{"compound": "SrPbHfTiO₆", "space_group": "#47", "method": "DFT-PBEsol", "ρ [g/cc]": 7.993, "mean NN distance [angstrom]": 2.137, "a-axis lattice constant [angstrom]": 4.026, "lattice parameter b [angstrom]": 5.629, "c-axis lattice parameter [angstrom]": 5.658, "mean Sr–neighbor distance (12 nearest neighbors) [angstrom]": 2.818}
{"compound": "ScNbO4", "space_group": "I-4m2", "method": "DFT-PBEsol", "cell volume per atom [Å^3/atom]": 13.0}
{"compound": "zinc tin nitride", "space_group": "#187", "method": "DFT (LDA)", "formation energy [eV per atom]": -0.11}
{"compound": "indium aluminum phosphide (InAlP₂)", "space_group": "#31", "system": "(1 0 0) surface, 6.0 Å film", "method": "DFT-r2SCAN", "E_surf [J m⁻²]": 0.82}
{"compound": "indium aluminum nitride (In₅AlN₆)", "space_group": "#156", "system": "C substituting for N (site 1 of 6), 1 in 18", "method": "DFT-PBEsol", "a-axis lattice constant [angstrom]": 3.460, "c-axis lattice parameter [angstrom]": 17.00, "average bond length at the dopant site (4 nearest neighbors) [angstrom]": 2.149, "change in cell volume per atom [%]": 0.376}
{"compound": "Ti₂CN", "space_group": "#166", "system": "neutral N monovacancy, 28-atom cell", "method": "DFT-PBEsol", "electronic density of states near the Fermi level (within about 0.4 eV) [states/eV per atom]": 0.291}
{"compound": "Zr₃SiO₈", "space_group": "#65", "system": "Sb substituting for Zr (site 2 of 2), 1 in 6", "method": "DFT-r2SCAN", "remark": "doubtful", "total spin magnetic moment of the cell [μ_B]": 0.333, "maximum local spin moment [μ_B]": 0.088}
{"compound": "ilmenite CdSnO3", "space_group": "R-3", "system": "(0001) surface, 15.0 Å film", "method": "PBE+D3", "remark": "doubtful: it includes the strain energy of another functional's geometry", "E_surf [J m⁻²]": 0.88}
{"compound": "HfZr₂CN₂", "space_group": "#44", "system": "(0 1 0) surface, 4.6 Å film", "method": "PET-OMAD-S (machine-learned potential)", "E_surf [J m⁻²]": 1.58}
{"compound": "hafnium titanium vanadium nitride (Hf₂TiVN₄)", "space_group": "#65", "method": "DFT (LDA)", "remark": "doubtful: it includes the strain energy of another functional's geometry", "formation energy [eV per atom]": -1.93}
{"compound": "HfSiC2", "space_group": "R3m", "system": "(11-20) surface, 6.6 Å film", "method": "RPBE", "electron affinity χ [eV]": 2.80}
{"compound": "MoSi2-type Au₂Al", "system": "(0 0 1) surface, 4.4 Å film", "method": "DFT (LDA)", "electronic density of states near the Fermi level (within about 0.2 eV) [states/eV per atom]": 0.433}
{"compound": "SrCu2O3", "space_group": "Pmmn", "system": "(100) surface, 6.0 Å film", "method": "DFT-PBEsol", "electronic density of states near the Fermi level (within about 0.2 eV) [states/eV per atom]": 0.691}
{"compound": "sodium tantalum oxide (NaTa₂O₆)", "space_group": "#227", "method": "DFT-PBE", "cell volume per atom [Å^3/atom]": 16.3}
{"compound": "NaLuO2", "space_group": "I41/amd", "system": "(001) surface, 10.1 Å film", "method": "PW91", "ionization potential (IP) [eV]": 4.29}
{"compound": "magnesium copper oxide (MgCuO₂)", "space_group": "#141", "system": "(0 0 1) surface, 9.1 Å film", "method": "DFT (LDA)", "remark": "doubtful", "separation of the film's two opposite outermost atomic planes [angstrom]": 6.896}
{"compound": "delta-Al3Ni2", "space_group": "P-3m1", "method": "SCAN", "electronic density of states near the Fermi level (within about 0.4 eV) [states/eV per atom]": 0.282}
{"compound": "TaNbC2", "space_group": "P4/mmm", "system": "(110) surface, 6.7 Å film", "method": "DFT-PBE", "remark": "doubtful: it includes the strain energy of another functional's geometry", "E_surf [J m⁻²]": 1.47}
{"compound": "cubic Laves phase Au₂Bi", "system": "neutral Au monovacancy, 24-atom cell, Bi-rich", "method": "DFT-PBEsol", "remark": "doubtful", "defect formation enthalpy ΔHf [eV]": 0.82}
{"compound": "NaCaBO₃", "space_group": "#15", "system": "Cl substituting for O (site 2 of 2), 5.56% Cl", "method": "DFT-r2SCAN", "a-axis lattice constant [angstrom]": 5.341, "lattice parameter b [angstrom]": 9.456, "c-axis lattice parameter [angstrom]": 6.486, "mean separation between the doped site and its nearest neighbour (NN) [angstrom]": 1.983, "change in cell volume per atom [%]": 11.92}
{"compound": "L10 NiFe", "space_group": "P4/mmm", "system": "(110) surface, 5.3 Å film", "method": "vdW-DF2", "vacuum work function [eV]": 4.36}
{"compound": "AsP", "space_group": "#5", "system": "nanosheet, 2 layers", "method": "PBE+D3", "computed minimum direct band gap [eV]": 0.327, "measured": "bulk P0.5As0.5 (alloy, Cmce): band gap 0.26 eV (absorption edge from polarised infrared reflection)"}
{"compound": "MoCrO₅S", "space_group": "#6", "system": "nanosheet, 2 layers", "method": "HSEsol", "remark": "doubtful", "computed minimum direct band gap [eV]": 1.418}
{"compound": "lead cadmium iodide (PbCdI₄)", "space_group": "#10", "system": "nanosheet, 2 layers", "method": "DFT-HSE06", "electron affinity χ [eV]": 3.60}
{"compound": "HfTiSi₂O₈", "space_group": "#119", "method": "DFT-PBEsol", "computed maximum gap around the Fermi energy [eV]": 2.649, "computed energy of the lowest unoccupied state relative to the highest occupied state [eV]": 2.649}
{"compound": "ruthenium cobalt silicide (RuCoSi₂)", "space_group": "#4", "method": "DFT-PBE", "magnetic moment per atom [μB/atom]": 0.22}
{"compound": "Y2ScInN4", "space_group": "I4/mmm", "system": "neutral Y vacancy, 32-atom cell", "method": "DFT (LDA)", "remark": "doubtful: the moment doesn't fit the electron count, so bands are partly filled on this k-mesh", "total spin magnetic moment of the cell [μ_B]": 1.321, "maximum local spin moment [μ_B]": 0.251}
{"compound": "tin silicide (SnSi₂)", "space_group": "#44", "system": "(0 1 0) surface, 6.2 Å film, hydrogen-capped", "method": "DFT-PBE", "surface formation energy with respect to the bulk and H₂ molecules [J m⁻²]": 0.287}
{"compound": "gamma-gallium monoselenide", "system": "nanosheet, 3 layers", "method": "r2SCAN+D3(BJ)", "cleavage energy [J m⁻²]": 0.26}
{"compound": "gamma-elemental iron", "system": "(0 0 1) surface, 5.2 Å film", "method": "DFT-PBEsol", "remark": "not the ground state", "magnetic moment per atom [μB/atom]": 2.67}
{"compound": "W₂MoGeSi₅", "space_group": "#8", "system": "(0 1 0) surface, 4.6 Å film", "method": "DFT-PBE", "mean NN distance [angstrom]": 2.550, "separation of the film's two opposite outermost atomic planes [angstrom]": 3.260, "shortest interatomic distance [angstrom]": 2.475}
{"compound": "MgZnTe2", "space_group": "R3m", "system": "(11-20) surface, 6.6 Å film", "method": "HSEsol", "ionization potential (IP) [eV]": 6.01}